Computed values

1. CuBiO3 (space group R-3c): DFT-PBE G_Hill 41.43 GPa, Young's modulus E in the Hill approximation 108.4 GPa, elastic constant C11 190.8 GPa, elastic constant C12 109.9 GPa, elastic constant C13 67.68 GPa, elastic constant C33 84.80 GPa
2. Ge3Si5C4 (space group P3m1): rSCAN (remark: doubtful: it includes the strain energy of another functional's geometry) enthalpy of formation 0.8 eV atom⁻¹
3. SnSSe, 2D form: DFT-PBEsol average in-plane Young's modulus of the sheet 64.77 N/m
4. Hf3TiS8 (space group P-3m1): PBE+rVV10L (remark: doubtful) average electron effective mass 1.16 m_e
5. wurtzite InAs (space group P63mc), +1% biaxial strain in the (0001) plane: DFT-PBEsol lattice strain perpendicular to the (0001) planes -0.559 %
6. thortveitite-type Mg2As2O7 (space group C2/m): DFT-r2SCAN theoretical smallest valence-to-conduction band gap at the same k-point 4.167 eV
7. GePb7C7Sn (space group P3m1): MACE-MPA-0 (machine-learned potential) bulk modulus B0 67 GPa
8. MgO: SevenNet-l3i5 (machine-learned potential) aggregate compressional wave velocity VP 8.766 km/s, transverse wave speed cT in a polycrystalline solid 5.350 km/s, θD from the mean sound velocity 826.8 K [experimental value: longitudinal speed of sound = 9.7 km/s (periclase, 298 K, VRH aggregate from single-crystal moduli), transverse speed of sound = 6.05 km/s (periclase, 298 K, isotropic aggregate (VRH)), Debye temperature = 942 K (from elastic constants, from Voigt-Reuss-Hill speeds of measured elastic constants)]